First-principles data

Pt3Bi4Te2 (P31m)
functional: r2SCAN+rVV10
bulk modulus: 53 GPa

Li4SiO4 (No. 63), oxygen monovacancy (V_O)
functional: r2SCAN, against HSE06's band edges
O vacancy's donor level below the conduction-band bottom: 4.07 eV
defect's deepest level, from the nearer band edge: 3.28 eV

CdBa2As2 (No. 72)
functional: DD-RSH-CAM with spin-orbit coupling
calculated band gap: 1.28 eV

AlGeSbO6 (No. 102)
functional: DFT-r2SCAN
electronic permittivity by r2SCAN: 3.79

Tm5RbS8 (No. 12)
functional: DD-r2SCANH
remark: 4f levels left out
excess of the least direct gap over the band gap by DD-r2SCANH: 0.13 eV

Ta2HfScBa4O12 (11-26) (No. 166)
functional: DFT-r2SCAN
surface energy: 1.38 J/m²

Ba2CaTeO6 (Fm-3m)
functional: DFT-r2SCAN
mean surface energy of the equilibrium shape: 1.19 J/m²
flatness of the equilibrium shape: 1
elongation of the equilibrium shape: 1
sphericity of the equilibrium shape: 0.97
formation energy of a 5 nm particle: -2.493 eV per atom

Hf4Tl3C2 (P-6m2)
functional: DFT-r2SCAN
volume: 18.9 Å³ per atom

Pm2Zr2O7 (Fd-3m)
functional: DFT-r2SCAN
volume: 13.8 Å³ per atom

Ga11In12Si2P23 (No. 156)
functional: r2SCANh
calculated band gap: 0.71 eV

Cd2TaHf3B6 (No. 156)
functional: DFT-r2SCAN
shear modulus: 95 GPa
Young's modulus: 241 GPa

MnMg2N2 (010) (No. 73)
functional: r2SCAN+rVV10
surface energy: 2.11 J/m²

SnHg7As4I6 (No. 198)
functional: r2SCAN+rVV10
formation energy: -0.26 eV per atom

Mg2SeF2 (No. 141)
functional: DFT-HSE06
magnetic moment: 0.00 μB per atom

Sc2NiAs (Pmc21)
functional: DFT-r2SCAN
volume: 17.6 Å³ per atom

LiHfGeTaO6 (R3m)
functional: DFT-r2SCAN
volume: 13.2 Å³ per atom

Heusler Co2TiSn (Fm-3m)
functional: DFT-r2SCAN
volume: 13.9 Å³ per atom
experiment: volume = 14.02 Å³/atom (diffraction)

MoSi2N4 (P63/mmc)
functional: DFT-HSE06
calculated band gap: 2.26 eV
experiment: MoSi2N4 (P-6m2): band gap = 1.94 eV (film, 2D layer grown by CVD)

Au2Ir2RhSc (No. 12)
functional: DFT-r2SCAN
volume: 15.8 Å³ per atom

Ag2BaSiO4 (No. 23)
functional: DFT-HSE06
calculated least direct gap: 3.25 eV
calculated band gap with spin-orbit coupling: 2.03 eV

BiSn2Sr (No. 123), neutral bismuth monovacancy (V_Bi)
functional: r2SCAN+rVV10
change of the net moment by a vacancy: 0.00 μB

ordered Ge0.5Si1.5WO7 (No. 3)
functional: DFT-HSE06
calculated band gap: 4.82 eV

Re4Mo2V3N8 (0001) (No. 187)
functional: DFT-r2SCAN
surface energy: 1.61 J/m²

ordered Mg0.5Zn0.5Te (No. 122)
functional: DFT-r2SCAN
formation energy: -0.80 eV per atom